Calculated properties

Within LDA, orthorhombic Cs2CaTeS (space group Ima2, No. 46) is found to have an E_f of -1.4 eV atom⁻¹.
monoclinic seleninyl fluoride (space group P21/m, No. 11) (at 3 GPa) was studied in r²SCAN+D3(BJ), where its mean atomic volume equals 14 Å³/atom. When SeOF2 (Pca21) at ambient pressure is measured, the volume is 16.44 Å³/atom (diffraction).
Within r2SCAN, monoclinic GeSiN2O (space group Cm, No. 8) (+0.5% biaxial strain in the (001) plane) is found to have a mean atomic volume of 13 Å³/atom.
hexagonal tungsten mononitride (space group P-6m2, No. 187) was studied in TPSS, where its mean atomic volume equals 10 Å³/atom. As measured, it has a volume of 10.23 Å³/atom (diffraction).
rhombohedral CaB2HfO6 (space group R-3c, No. 167) was studied in LDA, where its mean atomic volume equals 11 Å³/atom.
Within evGW0@r²SCAN, cubic ordered Mg0.25Zn0.75Te (space group P-43m, No. 215) (-3% biaxial strain in the (110) plane) is found to have a calculated band gap of 2.6 eV. In experiments on unstrained Mg0.25Zn0.75Te (alloy, F-43m), the band gap is 2.4 eV (UV-vis-NIR transmittance).
Within PBEsol, Ca4SeSF4 (space group C2/m) is found to have a static relative permittivity of 10.
Within PBEsol, NaIn3P2Te2 (space group P-4m2) (-2% biaxial strain in the (001) plane) is found to have a lowest zone-center optical phonon frequency (negative if imaginary) of 16.32 cm⁻¹.
tetragonal Sr2TiNbO6 (space group I4/m, No. 87) (+3% uniaxial strain along [110]) was studied in HSE06, where its calculated band gap equals 0.0 eV.
Within r2SCAN, chalcopyrite CuAlS2 (space group I-42d) (-1.5% biaxial strain in the (110) plane) is found to have a mean atomic volume of 18 Å³/atom. Experiment gives unstrained CuAlS2 (I-42d) a volume of 18.57 Å³/atom (diffraction).
Within HSE06+D3, Hf2SnS6 (space group P-3m1) (at 1.5 GPa) is found to have a calculated band gap of 1.8 eV.
Within rVV10, trigonal HfZrSnS6 (space group P312, No. 149) is found to have a lowest zone-center optical phonon frequency (negative if imaginary) of 36.58 cm⁻¹.
triclinic Te2O3F2 (space group P-1, No. 2) (+2% biaxial strain in the (001) plane) was studied in r²SCAN+D4, where its mean atomic volume equals 15 Å³/atom.
orthorhombic PtSiS (space group Pca21, No. 29) (at 10 GPa) was studied in HSE06, where its calculated band gap equals 2.1 eV.
Within PET-OMat-S (machine-learned potential), orthorhombic TiIrSi2 (space group Pmc21, No. 26) is found to have a modulus of rigidity (Hill average) of 53.64 GPa, a Hill-averaged Young's modulus of 145.9 GPa, a VRH Poisson's ratio of 0.360, a longitudinal sound speed in the polycrystalline material of 5.348 km s⁻¹, a transverse wave speed c_T in a polycrystalline solid of 2.503 km s⁻¹ and a θ_D from elastic constants of 345.1 K.
tetragonal TiRhCu2 (space group P4/nmm, No. 129) was studied in optPBE-vdW, where its E_f equals -0.3 eV atom⁻¹.
Within PBEsol, A15 Cr3Ge (-4.5% biaxial strain in the (111) plane, other dimensions held) (remark: without LO-TO splitting) is found to have a highest optical phonon frequency at Γ of 395 cm⁻¹.
Within r²SCAN+D3(BJ), monoclinic ordered GaSbSe0.5S0.5Te2 (space group P2/m, No. 10) is found to have an average distance from the Ga site to its 6 nearest neighbors of 2.833 angstrom.
trigonal Sr2CaS3 (space group P-3m1, No. 164) was studied in HSE06, where its calculated minimum direct band gap equals 4.077 eV.
monoclinic SOI2 (space group P21/m, No. 11) (on the lattice of SOBr2) was studied in r²SCAN+D3(BJ), where its avg. NN distance r_NN equals 2.009 angstrom and its average I-site bond length (first coordination sphere) equals 2.558 angstrom.
Within PBEsol, rhombohedral Ag4CaBi2 (space group R-3m, No. 166) is found to have an E_f of -0.2 eV atom⁻¹.
tetragonal TlHSe (space group I4mm, No. 107) was studied in TM (remark: doubtful: it includes the strain energy of another functional's geometry), where its E_f equals -0.1 eV atom⁻¹.
tetragonal yttrium platinum borocarbide (space group I4/mmm, No. 139) was studied in r2SCAN, where its mean atomic volume equals 13 Å³/atom.
trigonal W2CrSe4Te2 (space group P3m1, No. 156) (-1.2% uniaxial strain along [0001]) was studied in mTASK (remark: not the ground state; doubtful), where its calculated band gap equals 0.8 eV.
tetragonal Sc2Ta3TiFe6 (space group I4mm, No. 107) was studied in PET-OMat-S (machine-learned potential), where its transverse wave speed c_T in a polycrystalline solid equals 2.873 km s⁻¹ and its θ_D from elastic constants equals 392.9 K.
Within LDA, BeAg2GeTe4 (space group I-42m) (on the lattice of BeAg2SnTe4) is found to have a density of states N(E) averaged over approximately E_F ± 0.2 eV of 0.323 states/eV per atom.
cubic germanium diphosphide (space group Pa-3, No. 205) (at 4 GPa) was studied in r2SCAN, where its density of states N(E) averaged over approximately E_F ± 0.4 eV equals 0.201 states/eV per atom.
Within N12, Zr2CuAl2 (space group P4/mbm) is found to have a density of states N(E) averaged over approximately E_F ± 0.2 eV of 0.505 states/eV per atom.
TiNbGaC (space group P-3m1) was studied in PBEsol, where its lowest zone-center optical phonon frequency (negative if imaginary) equals 86.92 cm⁻¹, its phonon-limited basal-plane resistivity at room temperature equals 22.30 uOhm cm, its ρ_ph(300 K) along c equals 141.0 uOhm cm, its electron-phonon coupling strength λ equals 0.262 and its conduction-electron mean free path at room temperature equals 8.684 nm.
Within PET-MAD-S 1.6 (machine-learned potential), cubic InLaYAl (space group F-43m, No. 216) is found to have an incompressibility of 53 GPa.
Within mBEEF, tetragonal Na3BiS4 (space group I-42m, No. 121) (remark: doubtful) is found to have a direction-averaged hole mass m_h (harmonic mean) of 2.287 m0.
Within LDA, tetragonal Y2NiAuC (space group P4/mmm, No. 123) is found to have a density of states N(E) averaged over approximately E_F ± 0.2 eV of 0.627 states/eV per atom.